Calculated properties

Q: What does harmonic transition-state theory on rev-vdW-DF2 give for the surface step TiCl<sub>2</sub>* + H* → TiCl* + HCl* on γ-TiAl(110) terminated by Al (remark: this method missed its lab check on barriers)?
A: The log10 of the forward rate constant in s⁻¹ at 200 °C, per site at unit coverages is -12.1, the log10 of the forward rate constant in s⁻¹ at 300 °C, per site at unit coverages is -7.5, the log10 of the forward rate constant in s⁻¹ at 400 °C, per site at unit coverages is -4.2 and the log10 k<sub>b</sub> (s⁻¹ per site, unit coverages) at 300 °C is 12.1.

Q: What does PBE0-D3(BJ)//ωB97X-D3(BJ) give for the gas-phase dissociation BMe2(NCO) → BMe2 + NCO (remark: not checked against measurements)?
A: The bond dissociation energy (BDE) at 0 K is 5.79 eV.

Q: What does r2SCAN+rVV10//rev-vdW-DF2 give for the reaction 4/3 RuOF4(g) + 4/3 SiH4(g) → Ru(s) + 1/3 RuO4(g) + 4/3 SiF4(g) + 8/3 H2(g) (remark: this method missed its lab check, putting depositions too far uphill)?
A: The reaction energy (electronic) is -11.48 eV, the reaction free energy at 200 °C with each gas at 1 bar is -12.24 eV, the reaction free energy at 300 °C with each gas at 1 bar is -12.39 eV and the reaction free energy at 400 °C with each gas at 1 bar is -12.54 eV.

Task: estimate the r2SCAN + harmonic transition-state theory result for F diffusing interstitially in Mo (Im-3m, cubic) (at 1 bar F<sub>2</sub>, assuming a dilute solution and no compound formation) (remark: not checked against measurements).
Answer: base-10 logarithm of the permeability in atoms per meter per second at 100 °C -4.5, base-10 logarithm of the permeability in atoms per meter per second at 400 °C 5.5 and base-10 logarithm of the permeability in atoms per meter per second at 800 °C 10.1

Task: estimate the PBEsol on HSE06 geometries result for the Fe<sub>Si</sub> defect in diamond cubic Si (charge -1, spin 5/2, about Td symmetry, nucleus: Fe with 4 Si at 2.39 Å, part of the defect and with the most spin) (remark: not a gapped ground state in this method).
Answer: site spin magnetisation (Voronoi-cell integration) 3.386 electrons

Experimentally, IrSi (Pnma) has a work function of 5.08 eV (photoemission in UHV).
Q: What does optB88-vdW//rev-vdW-DF2 give for the (102) surface of IrSi (Pnma) (outer planes as cut: Si/Ir/Si/Ir at depths of 0.0/0.1/0.4/1.0 Å, axes: 5.6 × 3.3 × 6.3 Å) (remark: not checked against measurements)?
A: The WF is 5.22 eV.

Q: What does HSE06 (relaxed in HSE06) give for low-density amorphous InGaZnO<sub>4</sub> (5.53 g/cm³) with an O vacancy (model 7 (168 atoms/cell), Fermi level at E<sub>C</sub>, reservoir ½O<sub>2</sub>) (remark: a learned potential made the glass; not checked against measurements; corrected for the glass's own relaxation)?
A: The minimum formation energy among the sites for charge 0 is 2.35 eV.

Q: What does PBEsol give for a 2-atom Pd cluster on hydroxylated α-Al2O3(0001), with 15.3 bridging OH per nm² (unreacted with the surface) (remark: the same calculation in r2SCAN+rVV10 missed its lab check)?
A: The energy of the heaped or upright form less the flat-lying form is 0.24 eV.

Q: What does CCSD(T)//ωB97X-D3(BJ) give for the gas-phase dissociative ionization e⁻ + Si(allyl)Cl3 → SiCl3⁺ + allyl + 2 e⁻ (remark: not checked against measurements)?
A: The thermodynamic threshold (T = 0 K) is 11.19 eV.

Task: estimate the ωB97M-V/C-PCM//B3LYP-D4 result for the aqueous-phase reaction of the HF<sub>2</sub>⁻ anion with the cyclic silicon nitride cluster Si(NH<sub>2</sub>)<sub>2</sub>NH(SiH<sub>2</sub>NH) that breaks the Si–N bond of Si(NH<sub>2</sub>)<sub>2</sub>-NH (3 extra explicit H2O, [etchant] = 1 M, associative alternative to the lowest pathway found) (remark: this method missed its lab check; ωB97M-V's Si-N barriers are far below those from measured etch rates).
Answer: overall free-energy barrier ΔG‡ (25 °C, largest climb from the reactants or any earlier minimum) 57.9 kJ/mol

Task: estimate the detailed balance with unit sticking on optB88-vdW//rev-vdW-DF2 result for AlH2(CH3) adsorbed on Al/Ir-terminated IrAl(110) (remark: the same calculation in rev-vdW-DF2 missed its lab check on binding energies; a bond is so stretched that an adsorbate may be little more than its pieces).
Answer: log10 k<sub>des</sub> (s⁻¹) at 200 °C -20.7, log10 k<sub>des</sub> (s⁻¹) at 300 °C -14.2 and log10 k<sub>des</sub> (s⁻¹) at 400 °C -9.7

Task: estimate the r2SCAN with HSE06 band edges result for the Cl<sub>As</sub> defect in cubic BAs (remark: a lower state may be missing).
Answer: q<sub>min</sub> (lowest stable charge state) 0.00 e

Task: estimate the r2SCAN+rVV10 result for Si-doped monoclinic Hf<sub>0.5</sub>Zr<sub>0.5</sub>O<sub>2</sub> (P21/c) with 6.25% of cation sites substituted (lattice-matched to the polar phase's (111) plane under +2% biaxial strain, own minimum-energy orientation, cation disorder from a single Hf<sub>15</sub>Zr<sub>15</sub>Si<sub>2</sub>O<sub>64</sub> SQS).
Answer: unit-cell volume per cation site 33.58 Å3 and mean of the two in-plane normal stresses (positive in tension) -0.9 GPa

Task: estimate the r2SCAN+rVV10 result for the etch step (*O)3SiF + HF(g) → (*O)2SiF2 + *OH (HF breaking the Si-O back bond) on amorphous SiO2 with 1.4 free OH per nm² (at the Si that starts bonded to F at 1.58, O at 1.63, O at 1.63 and O at 1.65 Å, whose 1.65 Å bond breaks, 1.45 nm² cell) (remark: not checked against measurements; one patch of a glass that a learned potential made; one site of one small amorphous model; other bonds change too; the surface is metastable, as it has a lower form).
Answer: ΔE (separated reactants → product) -2.17 eV

Task: estimate the HISS result for a regular Hf-O bond near the interface of HfO2/nitrided SiO2 on Si(001) (1.1 Å into the amorphous SiO2 from interface 2, the first interface of SiO2 with HfO2, total charge 0, reaction: Hf-O + H2O → Hf-OH + H-O) (remark: one path at one site in one model; the end is hardly a minimum; not checked against measurements).
Answer: final-state energy relative to the isolated neutral site and gas-phase H<sub>2</sub>O 1.97 eV

Q: What does r2SCAN on an unrelaxed geometry taken from a crystal give for gaseous Co(C10H20N3S2)3 (C10H20N3S2 has SMILES CCN(CC)C(=S)N=C([S-])N(CC)CC) (from the crystal with space group P21/c, 4 formula units per primitive cell)?
A: The energy of the S = 1 state relative to the S = 0 state is 115 kJ/mol and the energy of the S = 2 state relative to the S = 0 state is 193 kJ/mol.

Q: What does r2SCAN+rVV10 give for the reaction Hf-N + NH3 → Hf-NH2 + H-N of one molecule with one Hf-N bond in amorphous phase of Hf<sub>2</sub>Si<sub>2</sub>O<sub>5</sub>N<sub>2</sub> (attack at Hf bearing 3 O and 2 N, at one 2.06 Å bond selected for a low-energy TS, leaving N attached to 4 Hf with its other bonds at 94°, 103° and 136° to this one) (remark: this method missed its lab check on reaction energies; a learned potential made the glass; other bonds change too; the search is unsure in glasses with a metal; the attacked bond doesn't fully break)?
A: The ΔG<sub>rxn</sub> (25 °C, each gas at 1 bar) is -0.19 eV, the ΔG<sub>rxn</sub> (400 °C, each gas at 1 bar) is 0.44 eV and the ΔG<sub>rxn</sub> (900 °C, each gas at 1 bar) is 1.23 eV.

Q: What does HSE06 give for wurtzite Zn0.67Mg0.33O with Ca on 8.33% of the cation sites (stress-free, one quasi-random Zn28Mg16Ca4O48 cell) (remark: this method missed its lab check)?
A: The calculated electronic band gap (counting any defect levels) is 3.43 eV.

Q: What does detailed balance with unit sticking on r2SCAN+rVV10//rev-vdW-DF2 give for the HCN adsorbate on the Al/Sc-terminated Al<sub>3</sub>Sc(111) facet (remark: the same calculation in rev-vdW-DF2 missed its lab check on binding energies)?
A: The log10 k<sub>des</sub> (s⁻¹) at 200 °C is -3.4, the log10 k<sub>des</sub> (s⁻¹) at 300 °C is 0.1 and the log10 k<sub>des</sub> (s⁻¹) at 400 °C is 2.6.

Q: What does r2SCAN on HSE06 geometries give for N<sub>O</sub>–V<sub>O</sub> in ZrHfO<sub>4</sub> (Pc, monoclinic) (polar orthorhombic phase, Hf and Zr in alternate (001) planes, charge 0, spin 1/2, on the O site with 1 Hf and 2 Zr at a mean 2.11 Å and the O site with 2 Hf and 2 Zr at a mean 2.19 Å, about C1 symmetry, nucleus: Zr with 6 O at 2.10 to 2.22 Å, with the most spin) (remark: the isotropic part is numerically unsure by about 3 MHz; the isotropic part lacks core polarization; in a test radical the isotropic part was over 25% off the all-electron value)?
A: The a<sub>iso</sub>(⁹¹Zr) is -134 MHz.

Task: estimate the PBE0-D3(BJ)//ωB97X-D3(BJ) result for the gas-phase dissociative electron attachment e⁻ + Ta(NtBu)(OH)2 → Ta(NtBu)(OH)⁻ + OH (remark: not checked against measurements).
Answer: thermodynamic threshold (T = 0 K) 4.62 eV

Q: What does r2SCAN on r2SCAN+rVV10 geometries give for a C atom (in C5O5W; bonded to O and W, and to Rh of the surface; one of 2 alike) of the adsorbed product of the step W(CO)5* → W(CO)4* + CO* (earlier: W(CO)6 dissociates at its bond to CO) on pristine Rh(111) (adsorbate coverage of 1.01 per nm²) (remark: the product may have lower forms)?
A: The Bader atomic charge q(C) in the electronic ground state is 0.76 e, the QTAIM charge of C in the presence of the core hole, including the hole's charge is 0.11 e and the number of electrons gained by the adsorbate on core-hole formation from Bader analysis, which overestimates the charge transfer is 1.02.

Task: estimate the rev-vdW-DF2 result for a substitutional B atom in the top layer of Cu(110) (remark: this method missed its lab check on pure metals; reference state: a whole plane shifted sideways, so it may depend on the slab's size).
Answer: energy change on moving the impurity to this site from an equivalent site 3.7 Å below the surface -0.72 eV

Q: What does ωB97X-D3(BJ) give for gaseous AlH(NMe2) (name: (dimethylamido)hydridoaluminium)?
A: The ZPVE is 2.416 eV.